| Compound | Space group | System | Functional | Remark | Computed bandgap energy [eV] | measured |
|---|---|---|---|---|---|---|
| S4Se2Sn3 | #8 | - | HSE06+D3(BJ) | - | 1.75 | - |
| PtSSnTe3 | #156 | uniaxially strained by -1% along [11-20] | SCAN+rVV10 | - | 0.00 | - |
| CoGaHfOs | #216 | - | HSE06 | doubtful | 0.43 | - |
| B2Ir3Sc | #191 | - | HSE06 | - | 0.00 | - |
| Pb3SSnTe3 | #160 | uniaxially strained by +2% along [0001] | r2SCAN | - | 0.70 | - |
| Mo5Ta | #164 | - | AM05 | - | 0.00 | - |
| CoPt3Si8 | #221 | - | SOGGA | - | 0.00 | - |
| BaGe2Ni2O7 | #139 | - | AM05 | not the ground state | 0.00 | - |
| GaAl4PN4 | P1 | - | LDA | - | 2.13 | - |
| TaRhPb | F-43m | - | PBEsol0 | - | 2.30 | - |
| P5Ta3 | #63 | (010) in-plane biaxial strain of +3% | PBEsol | doubtful: it relaxed to a cell whose proportions differ from the given one's by over 8% | 0.00 | - |
| Ba2Cu | #139 | - | HSE06 | - | 0.00 | - |
| CoFe7 | #166 | - | AM05 | - | 0.00 | - |
| InZn3Zr2 | #25 | - | HSE12s | - | 0.00 | - |
| cotunnite-type CaH2 | Pnma | - | WC | - | 2.86 | - |
| AuLi | #123 | (3,3) superlattice | vdW-DF2 | - | 0.00 | - |
| N6Nb2Ta3Ti | #155 | - | BLYP | - | 0.00 | - |
| Ga2GeMgN4 | #121 | lattice parameters set to MgGa2SnN4 values | r2SCAN | - | 1.98 | - |
| CsI4Li2Rb | #44 | (100) in-plane biaxial strain of +2% | HSE06 | - | 4.62 | - |
| Cd4MgS3Te2 | #160 | lattice parameters set to MgZn4S3Te2 values | r2SCAN+SOC | - | 0.48 | - |
| Rb2VBr4I2 | C2/m | - | HSE06 | doubtful: the cell isn't fully relaxed | 1.04 | - |
| AlBa2O6Ta | #225 | - | rSCAN | - | 4.09 | - |
| AsClS | #156 | - | HSEsol | - | 1.93 | - |
| FeGeN2 | #194 | - | LDA | - | 0.00 | - |
| F4Fr2H2KSb | #139 | - | MS-PBEl | - | 2.41 | - |
| orthorhombic perovskite InO3Y | - | (010) in-plane biaxial strain of -0.8% | r2SCAN+D3(BJ) | - | 3.53 | unstrained InO3Y (P63cm): band gap 3.8 eV (powder, diffuse reflectance edge) |
| CGe3SnZr3 | #156 | - | HSE06 | - | 0.00 | - |
| GeLiNaSe4Zn | #7 | - | DD-r2SCANH | - | 3.38 | - |
| AgMg2Y | #216 | - | r2SCAN | - | 0.00 | - |
| Pt2S2SeTe | Pm | +2.25% shear strain between [010] and [100] | HSE06+D3(BJ) | - | 0.00 | - |
| BaO3Zr | #140 | strained +4.5% in shear between [110] and [001] | PBE0 | - | 5.28 | unstrained BaO3Zr (cubic perovskite, Pm-3m): band gap 5.33 eV |
| rhombohedral In2S4Zn | - | - | DD-RSH-CAM | - | 1.52 | band gap 2.86 eV (300 K, direct, allowed, optical) |